Calculated properties

OFR2 run on LuNaS2 (R-3m, #166), +3% (0001) biaxial strain, out-of-plane dimension fixed finished: calculated band gap = 2.55 eV
HSEsol run on Co2LaMgP2 (P-3m1, #164) finished: calculated band gap = 0.00 eV
evGW0@r2SCAN run on Hg2In3Na3Te8 (P-4, #81), P = 1.5 GPa finished: calculated band gap = 1.60 eV
PBEsol+D3(BJ) run on Cl2INZn3 (Pm, #6) finished: calculated band gap = 1.45 eV
DFT-HSE06 run on AsCuPdSe (P4/nmm, #129) finished: calculated band gap = 0.00 eV
optB88-vdW run on Mg3RhSi2Y3 (P-62m, #189) finished: calculated band gap = 0.00 eV
HSEsol+SOC run on BaAgZn2Ga (Imm2), at 3 GPa finished: calculated band gap = 0.00 eV
revTPSS run on CrMoV2 (Fm-3m, #225), -0.75% uniaxial deformation along [110] finished: calculated band gap = 0.00 eV
DFT-HSE06 run on Ag2PbS4Zn (I-4, #82), biaxial ε∥ = -0.5%, (001) plane finished: calculated band gap = 0.81 eV
DD-r2SCANH run on AlAs2B2GaP2 (Pm, #6) finished: calculated band gap = 1.05 eV
PBEsol+D3(BJ) run on Ga2TeS (R3m) finished: calculated band gap = 0.59 eV
r2SCAN0 run on Cu2InGaTe4 (I-4) finished: calculated band gap = 2.35 eV [experiment: Cu2InGaTe4 (alloy, I-42d): band gap = 1.27 eV (film, optical absorption)]
DFT-HSE06 run on Al2S2Se (Immm, #71) finished: calculated band gap = 1.73 eV
r2SCAN-L run on Ag2Al3Sc (P6/mmm, #191), in the unit cell of ScCu2Al3 finished: calculated band gap = 0.00 eV
DFT-HSE06 run on CdN2Sn (I-42d, #122) finished: calculated band gap = 0.65 eV
revPBE0 run on AgAsS4Zn (I-4, #82) finished: calculated band gap = 3.36 eV